First-principles data

crystal & space group & system & theory & remark & result & experiment \\
\hline
CuAu-I-type platinum manganese & - & - & PBE0 & - & a 2.876 Å; unit-cell edge length c 3.650 Å & a = 2.827 Å (β1, primitive tetragonal, 50 at.% Pt, c/a = 1.298, X-ray diffraction) \\
molybdenum germanide (Mo5Ge3) & No. 193 & - & rVV10 & - & a 7.503 Å; unit-cell edge length c 5.187 Å & - \\
triclinic CuWO4 & P-1 & on the r2SCAN structure & r2SCANh & - & calculated E_g^dir 2.79 eV & - \\
hexagonal PbPt & - & - & MACE-MPA-0 (a learned potential that was trained on PBE), at its own relaxed structure and not DFT's & - & V/N 23.1 A^3/atom & volume 21.49 Å³/atom (diffraction) \\
pyrite-type PtSb2 & Pa-3 & - & revPBE & - & E_f -0.45 eV atom⁻¹ & formation enthalpy -159.6 kJ/mol (powder, high-temperature direct synthesis calorimetry) \\
thorium oxyselenide & No. 129 & - & HSE06+D3 & - & calculated E_g^dir 1.39 eV & band gap 1.65 eV (single crystal, single-crystal optical absorption) \\
copper iron selenide & No. 111 & structure relaxed at the r²SCAN level & LC-ωPBE & - & calculated E_g^dir 5.87 eV & - \\
orthorhombic yttrium orthoferrite & No. 62 & lattice parameters and atomic positions from r2SCAN+U & LC-ωPBE & - & calculated electronic band gap 8.92 eV & band gap 2.6 eV \\
tetragonal TlS & I4/mcm & - & HSE06, corrected for spin-orbit coupling & - & E_f -0.21 eV atom⁻¹ & formation enthalpy -52.72 kJ/mol (298 K) \\
gallium arsenide & - & - & r²SCAN & - & atomization energy per atom 3.31 eV atom⁻¹ & cohesive energy 3.18 eV per atom \\
zircon-type lutetium phosphate & - & - & r²SCAN & - & calculated electronic band gap 6.82 eV & band gap 8.3 eV \\
rhombohedral TiF3 & R-3c & - & BLYP & - & magnetization M 0.25 μB per atom & - \\
half-Heusler CoHfSb & - & - & vdW-DF-cx & - & isotropic modulus of rigidity 88.4 GPa; Young's modulus (isotropic average) 223 GPa; isotropic Poisson's ratio 0.261; elastic constant C11 299 GPa; elastic constant C12 83.8 GPa; elastic constant C13 83.8 GPa & Young's modulus 192 GPa (half-Heusler, polycrystal, spark plasma sintered, PEM) \\
dibismuth trimolybdenum dodecaoxide & No. 14 & structure relaxed at the r²SCAN level & G₀W₀@HSE06 & - & calculated electronic band gap 4.45 eV & band gap 2.88 eV \\
strontium cadmium antimonide (SrCd2Sb2) & No. 164 & - & AM05 & - & E_f -0.49 eV atom⁻¹ & - \\
potassium tungstate & No. 12 & - & HSEsol & - & V/N 18.0 A^3/atom & volume 18.36 Å³/atom (diffraction) \\
hexagonal perovskite Ba3MgO9Sb2 & - & - & revPBE & - & V/N 15.2 A^3/atom & volume 14.21 Å³/atom (diffraction) \\
geikielite (MgTiO3) & R-3 & - & r2SCAN0 & the highest polar mode's & transverse optical phonon frequency at the Γ point 744 cm⁻¹ & - \\
rock-salt niobium carbide & - & - & vdW-DF2 & - & isotropic modulus of rigidity 176 GPa; Young's modulus (isotropic average) 431 GPa; isotropic Poisson's ratio 0.223; elastic constant C11 548 GPa; elastic constant C12 115 GPa; elastic constant C13 115 GPa & shear modulus 182 GPa, Young's modulus 580 GPa, Poisson's ratio 0.22 (cubic, 293 K), C11 620 GPa (rock salt, single crystal), C12 200 GPa (rock salt, single crystal) \\
gamma-Ge3N4 & Fd-3m & - & r²SCAN & - & bulk modulus B_0 243 GPa & bulk modulus 322 GPa (laser ultrasonics) \\
Heusler Pd2SnZr & - & - & MS2 & - & V/N 17.8 A^3/atom & - \\
strontium nitrate & No. 205 & - & PBE+D3 & of the electrons alone, at long wavelengths & optical index n 1.60; birefringence Δn 0.000 & refractive index 1.567 (at 589.3 nm, 293 K) \\
rubidium lead chloride (RbPb2Cl5) & No. 14 & - & rVV10 & - & E_f -1.61 eV atom⁻¹ & - \\
gamma-Si3N4 & Fd-3m & - & optB86b-vdW & - & calculated electronic band gap 3.38 eV & band gap 4.8 eV (cubic spinel, powder, soft X-ray absorption and emission spectroscopy) \\